1. Ag$_2$LiPt$_5$ in I4/mmm, -3% biaxial strain parallel to (001): r2SCAN volume 14.8 Å³/atom
2. Sn6BiAs in R3m: PBEsol volume 27.3 Å³/atom
3. C$_{27}$H$_{22}$N$_2$O in P-1, 1 GPa: r2SCAN+D3(BJ) volume 8.3 Å³/atom; vs measured: C27H22N2O (P-1) at ambient pressure: volume 9.21 Å³/atom (110 K, diffraction)
4. ZnFe$_5$ in Cmmm: HSE06 (remark: doubtful) volume 12.7 Å³/atom
5. WVTi$_3$N$_5$ in R3m: r2SCAN volume 9.5 Å³/atom
6. Sn$_8$PdAgNi$_4$ in C2/m, -2% biaxial strain parallel to (001): r2SCAN volume 19.0 Å³/atom
7. Zr2Pt3 in I4/mmm: r2SCAN volume 18.0 Å³/atom
8. PdTiGe in P-62m, uniaxial [0001] strain of +1.6%: SevenNet-l3i5 (machine-learned potential) volume 15.9 Å³/atom; vs measured: unstrained PdTiGe (P-62m): volume 15.52 Å³/atom (293 K, diffraction)
9. Cu$_2$Cd$_4$S$_5$O in C2/m, 2.5 GPa: PBEsol volume 17.2 Å³/atom
10. AuMgSb in F-43m, -1% biaxial strain parallel to (001): r2SCAN volume 22.4 Å³/atom
11. AgH$_2$OCl in Pmma: PBEsol volume 13.2 Å³/atom
12. Zn$_5$Ni$_5$Eu$_2$ in Pmmm: PBE+U volume 16.1 Å³/atom